{"compound": "Au4CuGaAs", "space_group": "P4/mmm", "method": "HISS+SOC", "remark": "doubtful: it relaxed to a cell whose proportions differ from the given one's by over 8%", "DOS near E_F (about ±0.2 eV) [states/eV per atom]": 0.257}
{"compound": "Zn3S2Te", "space_group": "I-4m2, tetragonal", "system": "biaxially strained by +1.2% in the (001) plane", "method": "r2SCANh", "calculated VBM–CBM gap [eV]": 2.23}
{"compound": "tetragonal SiS2", "space_group": "I-42d, tetragonal", "system": "biaxially strained by +1.6% in the (001) plane", "lab value": "unstrained SiS2 (I-42d): volume 21.34 Å³/atom (diffraction)", "method": "PET-OMat-S (machine-learned potential)", "mean atomic volume [Å^3/atom]": 23.6}
{"compound": "MgTi2O4", "space_group": "Cmcm, orthorhombic", "method": "MACE-MPA-0 (machine-learned potential)", "mean atomic volume [Å^3/atom]": 10.1}
{"compound": "MgHg4Se2Te3", "space_group": "R3m", "method": "PET-OMat-S (machine-learned potential)", "incompressibility [GPa]": 36}
{"compound": "CuIn4AlTe8", "space_group": "P-42m, tetragonal", "method": "DFT (PBEsol)", "incompressibility [GPa]": 29}
{"compound": "NbPt2", "space_group": "I4/mmm, tetragonal", "method": "DFT-LDA", "lowest ω_opt(Γ) (< 0 if imaginary) [cm⁻¹]": 113.2}
{"compound": "AgIn3As2Se2", "space_group": "P-4m2, tetragonal", "method": "DFT (PBEsol)", "C44 [GPa]": 24.44, "Poisson's ratio ν_H in the Hill approximation": 0.344, "longitudinal sound speed in the polycrystalline material [km/s]": 3.753, "isotropic aggregate V_S [km/s]": 1.832, "Debye temperature from elastic wave velocities [K]": 202.3}